DFT results

| Formula | Symmetry | System | Method | Remark | Result | observed |
|---|---|---|---|---|---|---|
| Ca₃Au(100) | Pnma | 7.8 Å film | DFT-r2SCAN | - | work function 2.52 eV | - |
| Mo4S2AsTe5 | Cm | middle pair | rVV10 | doubtful | interaction energy of the pair (negative for attraction) 0.344 eV | - |
| YPt2Ga2 | I4/mmm | (100) surface, 4.1 Å film | PET-OMAD-S (machine-learned potential) | - | surface energy 1.30 J/m2 | - |
| trigonal K₃NaSe₂O₈ | - | - | DFT-r2SCAN | - | lattice constant a 5.840 Å; lattice constant c 7.478 Å; density 3.204 g/cm³; mean distance to the nearest neighbour 1.914 Å; mean distance from Se to its 4 nearest neighbours 1.647 Å | a = 5.906, c = 7.552 Å (diffraction) |
| In₂AlAs₂Sb(010) | Imm2 | 4.3 Å film | DFT-PBE | - | theoretical band gap 1.11 eV | - |
| Si₃C | P3m1 | Cᵢ[0] defect, 36-atom cell | DFT (LDA) | - | density of states within about 0.4 eV of the Fermi level 0.215 states/eV per atom | - |
| CdHg₅S₅Se | P3m1 | P_S defect (site 3 of 5), 1 in 15 | PET-OMat-S (machine-learned potential) | - | substitution energy 1.03 eV | - |
| InGaSc₂O₆ | Cm | - | DFT-PBEsol | - | volume 11.9 Å³/atom | - |
| LaSnPb₂ | P4/mmm | - | vdW-DF | doubtful: it includes the strain energy of another functional's geometry | formation energy -0.39 eV/atom | - |
| NaCl-type ScAs | - | Liᵢ[0] defect, 32-atom cell, Sc-rich | DFT-PBE | - | formation energy 0.54 eV | - |
| SnSi₂Ge₃ | Imm2 | - | DFT (LDA) | - | theoretical band gap 0.30 eV | - |
| ZrWAl₆ | C2/m | Zr_Al[0] defect (next to 8 Al, 2 W and 2 Zr), under +1% of biaxial strain in the (001) plane ({101} on the underlying tetragonal axes), 24-atom cell | DFT-PBEsol | - | density of states within about 0.4 eV of the Fermi level 0.287 states/eV per atom | - |
| Al8Te2Se3S3 | P3m1 | - | HSE06@PBE | - | theoretical band gap 1.17 eV | - |
| NbWO₄ | - | (100) thin film, about 10 Å thick ({110} on the underlying tetragonal axes) | PBEsol+D3(BJ)-ATM+SOC | - | density of states within about 0.2 eV of the Fermi level 0.464 states/eV per atom | - |
| wurtzite GaAs | P63mc | (10-10) surface, 3.4 Å film | DFT-r2SCAN | - | mean distance to the nearest neighbour 2.401 Å; distance between the film's outermost nuclei 1.752 Å; shortest distance between two atoms 2.401 Å | - |
| o-HfO₂(100) | Pca2₁ | 10.5 Å film | PW91 | - | theoretical smallest direct gap 4.063 eV | bulk HfO2 (monoclinic, P21/c): smallest direct gap = 5.61 eV (powder, 300 K, diffuse reflectance) |